Calculated properties

C₅Sc₈ in C2/m, neutral missing C atom (v_C) (site 2 of 3), 26-atom host supercell by GGA-PBEsol → average DOS within approximately ±0.4 eV of the Fermi level 0.778 states/eV per atom
SrLa3Zn2 in P4/mmm, (101) surface, 7.2 Å film by HSEsol → WF 2.89 eV
Al₃FeIr₄ in P4/mmm, neutral missing Ir atom (v_Ir), pure-element reservoirs, 32-atom supercell by GGA-PBEsol → E_form 1.10 eV
Mo₃Se₃Te₅V in P3m1 by HSE → average DOS within approximately ±0.4 eV of the Fermi level 0.103 states/eV per atom, spin polarization near the Fermi level 19.12 %, maximum local spin moment 1.574 μB
AuBaScSe₃ in P2₁/m, neutral Au-on-Sc antisite defect (Au_Sc), pure-element reservoirs, 24-atom supercell by r²SCAN → E_form 6.14 eV
Co₃GeScU in P6₃mc by HSE → theoretical E_gap 0.00 eV
RuRhCoAl3 in P3m1, Cd substituting for Al (next to 6 Al, 3 Co, 2 Rh and 3 Ru), 1 in 18 by HSE → substitution energy E_sub 3.22 eV
HgZn3Se3Te in P3m1, Bi substituting for Te, 1 in 4 by vdW-DF2 (remark: doubtful: it includes the strain energy of another functional's geometry) → substitution energy E_sub 0.66 eV
S₃Se₂TeZn₆ in P3m1, neutral Te-on-Zn antisite defect (Te_Zn) (site 4 of 6), pure-element reservoirs, 36-atom supercell by GGA-PBEsol → E_form 3.43 eV
Ti2WMoS8 in Imm2, neutral S vacancy (site 1 of 4), 24-atom cell by optB88-vdW (remark: doubtful: the average over energy may be far from the value at the Fermi level itself, and can even change the other way) → average DOS within approximately ±0.4 eV of the Fermi level 0.371 states/eV per atom
Ra2CaWO6 in Fm-3m by GGA-PBEsol → G_Hill 68.06 GPa, Young's modulus (Voigt–Reuss–Hill average) 172.0 GPa, elastic modulus C11 230.2 GPa, elastic modulus C12 66.82 GPa, elastic modulus C44 60.25 GPa
AgC2N3 in Pnma by r²SCAN → unit-cell edge length a 16.05 Å, unit-cell parameter c 6.202 Å [measured: a = 16.133, b = 3.612, c = 5.983 Å (diffraction, on the paper's own axes)]